Computed values

Ca3MgMo4O16 (C2), +3% shear strain between [001] and [010] / GGA-PBEsol / reciprocal of the direction-averaged inverse hole effective mass: 3.282 m_0 / energy difference ΔE with respect to the unstrained lattice: -0.354 meV/atom / shear stress σs: -0.169 GPa
ZrCrSb (Pnma), +0.8% uniaxial strain along [010] / GGA-PBEsol / average volume per atom: 18.8 Å3/atom
CN (Pnnm), at 16 GPa / rSCAN / theoretical Eg (direct): 5.126 eV
tetragonal zircon BiVO4 (I41/amd), +2.4% biaxial strain in the (001) plane, other dimensions held / r²SCAN / mean nearest-neighbor separation: 1.850 Å / shortest Bi–X distance (X in the first shell): 2.463 Å / maximum first-shell bond length around bismuth: 2.514 Å
2H-NbS2 (P63/mmc), +1.5% biaxial strain in the (0001) plane / r2SCAN+D3(BJ) / theoretical Eg: 0.00 eV; vs experimental value: unstrained NbS2 (P63/mmc): band gap 0 eV (a metal, no gap)
ruthenium tetroxide (C2/c), +2% biaxial strain in the (001) plane / HSE06+D3 / average volume per atom: 16.9 Å3/atom
TiRu2MoN4 (P-3m1), at 6 GPa / GGA-PBEsol / electronic density of states near the Fermi level (within about 0.2 eV): 0.758 states/eV per atom
neptunium monosulfide (Fm-3m) / GGA-PBEsol / magnetization M: 1.92 μ_B/atom